{"formula": "SnMoTe4", "sg": "No. 10", "xc": "r2SCAN+rVV10", "E_form [eV atom⁻¹]": -0.10}
{"formula": "In3PAs2", "sg": "No. 5", "case": "ordered C2 structure with 56% unlike-atom pairs", "xc": "PET-OMAD-S+D3(BJ) (machine-learned potential)", "E_form [eV atom⁻¹]": -0.13}
{"formula": "Cu4C2N3F3", "sg": "P-62m", "xc": "r2SCAN+D4", "remark": "doubtful: it includes the strain energy of another functional's geometry", "E_form [eV atom⁻¹]": 0.28}
{"formula": "Sc2YGa2N5", "sg": "No. 160", "xc": "PET-OMat-S (machine-learned potential)", "C44 [GPa]": 60.00, "Hill-averaged Poisson ratio": 0.346, "longitudinal acoustic velocity (polycrystalline average) [km s⁻¹]": 6.841, "speed of sound (shear waves, polycrystal) [km s⁻¹]": 3.318, "Debye characteristic temperature from elastic data [K]": 492.5}
{"formula": "corundum (Al2O3)", "xc": "GLLB-SC", "electron effective mass [m0]": 0.42}
{"formula": "La3Al3N2O6", "sg": "Cm", "case": "-1.5% uniaxial strain along [010]", "xc": "DFT (PBEsol)", "volume per atom [A^3/atom]": 14.8}
{"formula": "Rb2SnBr6", "sg": "No. 225", "case": "with the lattice vectors of Rb2SnI6", "xc": "DFT (PBE)", "mean NN distance [Å]": 3.012, "mean radius of the first coordination shell around the bromine site [Å]": 2.670}
{"formula": "K2VNbO6", "sg": "No. 225", "xc": "SevenNet-0 (machine-learned potential)", "remark": "without LO-TO splitting", "highest phonon wavenumber at q = 0 (without LO–TO splitting) [cm⁻¹]": 804}
{"formula": "Sb2SeTe2", "sg": "R3m", "case": "+2% uniaxial strain along [11-20]", "xc": "r2SCAN+rVV10", "computed minimum direct band gap [eV]": 0.467, "experiment": "unstrained Sb2SeTe2 (alloy, R-3m): band gap = 0.42 eV (98 K, FTIR)"}
{"formula": "ordered AlTe0.5Se0.5", "sg": "No. 156", "xc": "rev-vdW-DF2", "direction-averaged hole mass mh (harmonic mean) [m0]": 0.331, "VRH shear modulus G [GPa]": 16.32, "VRH Young's modulus [GPa]": 40.71, "C11 [GPa]": 78.02, "C12 [GPa]": 21.27}
{"formula": "TiWRu2", "sg": "No. 123", "xc": "DFT (PBEsol)", "DOS within ~0.2 eV of EF [states/eV per atom]": 0.688, "mean Fermi velocity ⟨vF⟩ [10⁵ m/s]": 4.745}
{"formula": "RuNi2Si6", "sg": "No. 139", "xc": "PET-OMat-S (machine-learned potential)", "VRH shear modulus G [GPa]": 36.06, "VRH Young's modulus [GPa]": 100.4, "C11 [GPa]": 207.0, "C12 [GPa]": 110.0, "C13 [GPa]": 141.2, "C33 [GPa]": 196.1}